{"formula": "TaCo", "sg": "Pm-3m", "case": "lattice parameters set to VCo values", "xc": "r2SCAN", "remark": "without LO-TO splitting", "highest phonon wavenumber at q = 0 (without LO–TO splitting) [cm^-1]": 268}
{"formula": "TlGaPBi", "sg": "Cc", "xc": "r2SCAN", "theoretical density [g/cm3]": 7.309, "mean NN distance [Å]": 2.542, "lattice parameter along the a axis [Å]": 8.811, "b lattice parameter [Å]": 8.790, "c-axis length [Å]": 7.390, "conventional-cell β [degrees]": 125.3}
{"formula": "Sc2TiNbGe2", "sg": "P-4m2", "xc": "r2SCAN", "enthalpy of formation [eV atom⁻¹]": -0.78}
{"formula": "Sn3S2Se4", "sg": "P3m1", "xc": "HSE06+D3(BJ)", "calculated band gap Eg [eV]": 1.35}
{"formula": "Cu3InAl2", "sg": "P4/mmm", "xc": "HSE06", "lowest zone-centre optic mode frequency (negative when imaginary) [cm^-1]": 65.89}
{"formula": "TaAsO5", "sg": "P4/nmm", "xc": "rMS-RPBEl", "effective mass of electrons [m0]": 0.95}
{"formula": "ZnCN2", "sg": "I-42d", "xc": "HSE06", "remark": "without LO-TO splitting", "highest phonon wavenumber at q = 0 (without LO–TO splitting) [cm^-1]": 2133}
{"formula": "SrCa2NAs", "sg": "P4/mmm", "xc": "HSE06", "remark": "without LO-TO splitting", "highest phonon wavenumber at q = 0 (without LO–TO splitting) [cm^-1]": 344}
{"formula": "ordered SnSe0.25Te1.75", "sg": "Cm", "case": "lattice parameters set to Mo4SeTe7 values", "xc": "HSE12s", "calculated band gap Eg [eV]": 0.00}
{"formula": "Ta2Se3", "sg": "P21/m", "case": "biaxial ε∥ = -1%, (010) plane", "measured": "Ta2Se3 (P21/m): a = 6.495, b = 3.408, c = 9.206 Å (cell quoted from ICSD 42982, on the paper's own axes); unstrained Ta2Se3 (Mo2S3 type, P21/m): density = 10.04 g/cm³ (X-ray density, X-ray diffraction)", "xc": "r2SCAN", "lattice parameter along the a axis [Å]": 6.547, "b lattice parameter [Å]": 3.450, "c-axis length [Å]": 9.177, "theoretical density [g/cm3]": 9.907, "mean NN distance [Å]": 2.568, "minimum first-shell coordination distance d_min of Se [Å]": 2.507}
{"formula": "PtBr3I", "sg": "C2/m", "xc": "HSE06+D3(BJ)", "hole effective mass (harmonic mean over directions) [m0]": 0.699}
{"formula": "Mg4PdAg", "sg": "P4/mmm", "xc": "MACE-MPA-0 (machine-learned potential)", "remark": "doubtful: it relaxed to a cell whose proportions differ from the given one's by over 8%", "enthalpy of formation [eV atom⁻¹]": -0.34}
{"formula": "YGaAlN3", "sg": "P63mc", "xc": "PET-MAD-S 1.6 (machine-learned potential)", "elastic modulus C44 [GPa]": 5.84, "ν (Hill average)": 0.412}
{"formula": "HfRh2Cu", "sg": "P4/mmm", "xc": "HSE06", "calculated band gap Eg [eV]": 0.00}
{"formula": "InB3Sb4", "sg": "R3m", "case": "at p = 10 GPa", "xc": "r2SCAN+SOC", "electronic density of states near the Fermi level (within about 0.2 eV) [states/eV per atom]": 0.244}
{"formula": "WP", "sg": "I41md", "measured": "WP (MnP-type, Pnma): density = 12.3 g/cm³", "xc": "r2SCAN", "lattice parameter along the a axis [Å]": 3.220, "c-axis length [Å]": 11.17, "theoretical density [g/cm3]": 12.32, "mean NN distance [Å]": 2.456}